orthorhombic AlCd2CrO5 (Ima2, No. 46); PBE+U; largest single-site spin moment (m_max): 2.910 μ_B
α-nickel molybdate (C2/m, No. 12), under biaxial strain of +2.4% in the (100) plane; PBEsol; largest single-site spin moment (m_max): 1.526 μ_B; E(ε) − E(0): 9.271 meV per atom; average in-plane stress (σ_xx + σ_yy)/2 (tensile > 0): 5.098 GPa; vs experiment: unstrained NiMoO4 (C2/m): ordered moment = 1.45 μB (for Ni, 1.5 K, neutron powder diffraction)
triclinic C12H10CuN12 (P-1, No. 2), +1.5% biaxial strain in (001), no Poisson relaxation; r2SCAN+D4; largest single-site spin moment (m_max): 0.679 μ_B
La2NiO4 (I4/mmm); r2SCAN0; largest single-site spin moment (m_max): 1.704 μ_B; vs experiment: La2NiO4 (phase not stated): ordered moment = 1.68 μB (for Ni, neutron diffraction)
tetragonal CaMnSb2 (P4/nmm, No. 129), under biaxial strain of -1.5% in the (001) plane; Hartree-Fock; largest single-site spin moment (m_max): 4.717 μ_B
cubic CrCuPt6 (Fm-3m, No. 225); PBEsol; largest single-site spin moment (m_max): 2.384 μ_B; Poisson's ratio from the Hill-averaged bulk and shear moduli: 0.316; polycrystalline longitudinal elastic wave velocity v_l: 4.665 km s⁻¹; transverse wave speed c_T in a polycrystalline solid: 2.421 km s⁻¹; Debye characteristic temperature from elastic data: 332.9 K
orthorhombic B4Co2Mn (Immm, No. 71), spin spiral with a rotation angle of 90°; LDA; largest single-site spin moment (m_max): 1.246 μ_B; energy relative to the ferromagnetically initialized state: 5.580 meV per Mn atom
monoclinic BeMgMn2Te4 (Cm, No. 8), uniaxially strained by +1.5% along [010]; r2SCAN50; largest single-site spin moment (m_max): 4.657 μ_B
orthorhombic CdMnSSe (Pmm2, No. 25), AFM, alternating (110) planes; r2SCAN; largest single-site spin moment (m_max): 4.134 μ_B
wurtzite manganese selenide; TPSSh (remark: not the ground state); largest single-site spin moment (m_max): 4.514 μ_B
tetragonal oxygen (P41212, No. 92), at 4 GPa; PBEsol+D3; largest single-site spin moment (m_max): 0.997 μ_B
trigonal FeIKO6 (P312, No. 149), at 5 GPa; PBEsol+U; largest single-site spin moment (m_max): 3.502 μ_B
trigonal AuF6Ru (P-31c, No. 163); r2SCANh; largest single-site spin moment (m_max): 1.800 μ_B
Ca2MnBr6 (R-3); PBEsol+SOC; largest single-site spin moment (m_max): 4.410 μ_B; magnitude of the largest atomic orbital magnetic moment: 0.011 μ_B
orthorhombic GeMnO2 (Cmc21, No. 36), under biaxial strain of -1% in the (010) plane; r2SCAN+rVV10; largest single-site spin moment (m_max): 4.367 μ_B; E(ε) − E(0): 1.700 meV per atom; average in-plane stress (σ_xx + σ_yy)/2 (tensile > 0): -1.676 GPa
monoclinic C16H24Cl4CuN2 (C2, No. 5); optB86b-vdW+U; largest single-site spin moment (m_max): 0.552 μ_B
trigonal F6InMnV (P312, No. 149); MS-B86bl; largest single-site spin moment (m_max): 4.610 μ_B
orthorhombic In2Pu (Cmmm, No. 65), +2.25% biaxial strain in (100), no Poisson relaxation; HSEsol (remark: not the ground state; doubtful: the result may have an error that comes from the set-up or the analysis); largest single-site spin moment (m_max): 5.036 μ_B
Cu2FeSiS4 (Pmn21), spins up-down-up-down; TM; largest single-site spin moment (m_max): 3.115 μ_B; relative energy ΔE (FM start = 0): -8.907 meV per Fe atom; vs experiment: Cu2FeSiS4 (Pmn21): ordered moment = 2.9 μB (for Fe, 2 K, neutron powder diffraction)
orthorhombic H4I2NiO2 (Pmna, No. 53), at 2.5 GPa; revM06; largest single-site spin moment (m_max): 1.657 μ_B; 50th-percentile optical transition energy: 11.17 eV
C14H12CoN2O10 (P-1); mTASK; largest single-site spin moment (m_max): 2.801 μ_B
trigonal LaO6Rh2 (P-31m, No. 162), under biaxial strain of +1.2% in the (10-10) plane; HSE06; largest single-site spin moment (m_max): 0.786 μ_B
tetragonal CrCs4Se4 (I-42m, No. 121); PBEsol; largest single-site spin moment (m_max): 1.987 μ_B; MAE (positive for easy axis): 0.003 meV per atom; magnetocrystalline anisotropy energy density (positive for an easy axis): 0.013 MJ/m³; orbital part of the moment on the most strongly magnetic element: -0.031 μ_B
orthorhombic LuOPV (Pmma, No. 51), under biaxial strain of +1% in the (100) plane; HSEsol; largest single-site spin moment (m_max): 2.119 μ_B; E(ε) − E(0): 2.748 meV per atom; average in-plane stress (σ_xx + σ_yy)/2 (tensile > 0): 2.591 GPa
cubic CdCsF6NiRb (F-43m, No. 216), AFM, alternating (001) planes; r2SCAN; largest single-site spin moment (m_max): 1.756 μ_B; ΔE relative to the ferromagnetic (FM) start: -5.04 meV per Ni atom
Na2AuCoO4 (Pm), +1% biaxial strain in the (100) plane; HSE06; largest single-site spin moment (m_max): 1.789 μ_B
tetragonal AlBiFe2O6 (P4/mmm, No. 123); HSEsol; largest single-site spin moment (m_max): 4.039 μ_B
monoclinic BiCrI6 (C2, No. 5); optB88-vdW+U; largest single-site spin moment (m_max): 3.306 μ_B
rhombohedral CuFeO3 (R-3, No. 148); r2SCAN; largest single-site spin moment (m_max): 2.221 μ_B
SrCuV2F11 (I4/m); PBE+U; largest single-site spin moment (m_max): 1.310 μ_B
α-manganese sulfate; HSE06; largest single-site spin moment (m_max): 4.235 μ_B; vs experiment: ordered moment = 4.8 μB (orthorhombic, for Mn, 4.2 K)
orthorhombic vanadium monosulfide (Cmcm, No. 63), in the VSe lattice; LDA; largest single-site spin moment (m_max): 2.618 μ_B